Computed values

crystal, space group, case, theory, result, experimental value
Sr2IrH5, P4/nmm, -, HSE, theoretical band gap 1.26 eV, -
Ti2N2ClF, #11, -, r2SCAN+rVV10, theoretical band gap 0.92 eV, -
Mg2SiO4 (magnesium orthosilicate), #227, -, GGA-PBE, volume 9.7 Å³ per atom, volume 9.36 Å³/atom (diffraction)
TlLiSe2, #164, -, HSEsol, theoretical band gap 0.81 eV, -
AlCuPN3, #20, -, r2SCANh, ΔH_f -0.77 eV atom⁻¹, -
VMgS2, #166, compare: mixture, BEEF-vdW, BEEF-vdW formation energy -1.115 eV atom⁻¹; σ(ΔE_f) over the BEEF-vdW ensemble 0.220 eV atom⁻¹; spread in the energy relative to the mixture of competing phases 31 meV atom⁻¹; fraction of the ensemble in which it is lower in energy than the mixture of competing phases 0.0 %, -
Ru2YSi2, #139, -, GGA-PBE, density 6.89 g cm⁻³; energy relative to competing phases -152 meV atom⁻¹; cohesive energy (E_coh) 6.26 eV atom⁻¹; total density of states (TDOS) at E_F 0.48 per eV per atom, -
Ir4Rh2Os5Ta9, #82, -, GGA-PBE, net spin moment 0.00 μB/atom, -
VAgCs2Cl6, #164, -, HSE, theoretical smallest valence-to-conduction band separation at the same k-point 2.58 eV, -
V2CuKO6, #15, -, r²SCAN, density 3.61 g cm⁻³; energy relative to competing phases 12 meV atom⁻¹; cohesive energy (E_coh) 5.34 eV atom⁻¹, -
GaCsBr3, #166, -, rev-vdW-DF2, net spin moment 0.00 μB/atom, -
SnRhS, #14, -, HSE, theoretical band gap 0.56 eV, -